Computed values

compound; space group; system; measured; method; remark; result
half-Heusler AuPbY; -; -; -; DFT (LDA); -; "mass per unit volume 11.02 g/cm³; signed distance to the hull of all other phases (positive above) -67 meV/atom; Fermi-level density of states 0.05 per eV per atom"
Bi12O20Sn; I23; aluminum substituting for tin (Al_Sn); -; r2SCAN, against HSE06's band edges; -; "defect donor level below the conduction band edge 3.01 eV; acceptor energy level E_A measured from the top of the valence band 0.51 eV; depth ΔE of the deepest defect level from the closer of E_c and E_v 0.51 eV; photon energy ħω_max at the maximum of the defect emission band 2.36 eV; classical barrier for nonradiative carrier capture 2.03 eV"
Er3GaS6 (310) surface; Pnnm; -; -; DFT (r2SCAN); perhaps lowered by a distortion; surface energy 0.82 J m⁻²
Co3Fe13; Pm-3m; -; -; DFT (r2SCAN); -; volume per atom 11.5 Å³ per atom
AlHfPt (11-21) surface; P-62m; -; -; RPBE; -; CO adsorption energy (RPBE) -1.518 eV
Ta6Al7; R-3m; interstitial F; -; DFT (r2SCAN); -; "binding energy E_b of one inserted F atom 1.46 eV; V(host + one F atom) − V(host) 11.8 Å^3; net spin moment change of the simulation cell after inserting one fluorine atom 0.00 μ_B"
chalcopyrite CuGaTe2; I-42d; -; -; HSEsol; -; volume per atom 26.6 Å³ per atom
BBeLiO3; P-1; -; volume 8.54 Å³/atom (293 K, diffraction); r2SCAN+rVV10; -; volume per atom 8.3 Å³ per atom